DFT results

| Crystal | Symmetry | Case | measured | Theory | Remark | Result |
|---|---|---|---|---|---|---|
| LiTlBr2 | Cmcm, orthorhombic | - | - | DFT (PBEsol) | - | ΔE_f -1.26 eV per atom |
| CuAl3P2Se2 | P-4m2, tetragonal | - | - | r2SCAN meta-GGA | - | conduction-band effective mass 0.41 m_e |
| Pb4SnS3Se2 | Imm2, orthorhombic | biaxially strained by -1% in the (100) plane | - | r2SCAN meta-GGA | - | maximum distance from Se to its first-shell neighbors 3.083 Å; strain perpendicular to the (100) plane 0.753 % |
| MgPb3SnS5 | R3m, rhombohedral | - | - | DFT (PBEsol) | - | ΔE_f -0.69 eV per atom |
| V2CN | Amm2 | - | - | r²SCAN+rVV10 | - | volume per atom 9.4 Å^3/atom |
| ZrTiPt | I4mm | - | - | DFT (PBEsol) | - | ΔE_f -0.70 eV per atom |
| BaCdOSe | P6_3mc, hexagonal | at the lattice parameters of BaCdOS | - | DD-RSH-CAM | - | calculated E_gap 3.36 eV |
| Mg2CdZnTe2Se2 | Pmm2, orthorhombic | - | - | HISS | - | calculated E_gap 2.51 eV |
| La3Y2Ta2O12 | Cm | - | - | r2SCAN meta-GGA | doubtful: a missing or small moment may come from starting with too little spin, or none | D(E) averaged from about 0.4 eV below to about 0.4 eV above E_F 0.104 states/eV per atom |
| Sr2MgZn | P4mm | - | - | DFT (PBEsol) | - | compression modulus 22 GPa |
| CoB | Pnma, orthorhombic | biaxially strained by -3% in the (010) plane | unstrained CoB (Pnma): volume = 7.86 Å³/atom (diffraction) | MACE-MPA-0 (machine-learned potential) | - | volume per atom 7.5 Å^3/atom |
| Cu2InBS4 | I-4, tetragonal | - | - | r2SCAN meta-GGA | - | ΔE_f -0.53 eV per atom |
| Zr2PdGe | P4/mmm | - | - | HSE06 hybrid DFT | doubtful: it includes the strain energy of another functional's geometry | ΔE_f -0.62 eV per atom |
| MgZnNa2F6 | Fm-3m, cubic | - | - | HSE06 hybrid DFT | - | conduction-band effective mass 0.54 m_e |
| Sc4NSe3 | Cmmm, orthorhombic | - | - | DFT-LDA | - | D(E) averaged from about 0.2 eV below to about 0.2 eV above E_F 0.425 states/eV per atom |
| Cd3HgS2Se2 | R3m, rhombohedral | biaxially strained by +1% in the (10-10) plane | - | optB88-vdW | - | strain energy per atom 1.185 meV atom⁻¹; average in-plane normal stress (+ tensile, − compressive) 0.633 GPa |
| NbHfC | P3m1, trigonal | - | - | DFT (PBEsol) | - | ΔE_f -0.60 eV per atom |
| MgCd2HgS4 | Pm, monoclinic | +1.2% uniaxial strain parallel to [001] | - | MS-PBEl | - | volume per atom 25.5 Å^3/atom |
| PtCu | P4/nmm, tetragonal | at the lattice parameters of PtAu | - | r²SCAN+SOC | - | D(E) averaged from about 0.2 eV below to about 0.2 eV above E_F 0.644 states/eV per atom; average Fermi velocity 4.854 10⁵ m/s |
| ordered Ge0.125Si0.875 | Pmm2, orthorhombic | - | - | HSE06 hybrid DFT | - | calculated E_gap 1.10 eV |
| In3GaAl2N6 | P3m1, trigonal | biaxially strained by +1.2% in the (0001) plane | - | HSE06 hybrid DFT | - | calculated minimum direct band gap 1.654 eV; strain energy per atom 3.778 meV atom⁻¹; average in-plane normal stress (+ tensile, − compressive) 3.801 GPa |
| TaO | P4/nmm, tetragonal | uniaxial ε_[001] = +2.4%, ε_⊥ = 0 | - | HSE06 hybrid DFT | - | calculated E_gap 0.00 eV |
| HfPdNi | I4mm, tetragonal | - | - | DFT (PBEsol) | - | D(E) averaged from about 0.2 eV below to about 0.2 eV above E_F 0.702 states/eV per atom; average Fermi velocity 3.719 10⁵ m/s; Drude ħω_p (rms average over x, y and z) 4.738 eV; ħω_p,ab 5.273 eV; free-carrier plasma energy in the c direction 3.425 eV; ρ_0λ averaged over transport directions 10.10 10⁻¹⁶ Ω m² |
| TiTe2 | R-3m | - | - | HSE06+D3(BJ) | without LO-TO splitting | highest phonon wavenumber at q = 0 (without LO–TO splitting) 304 cm-1 |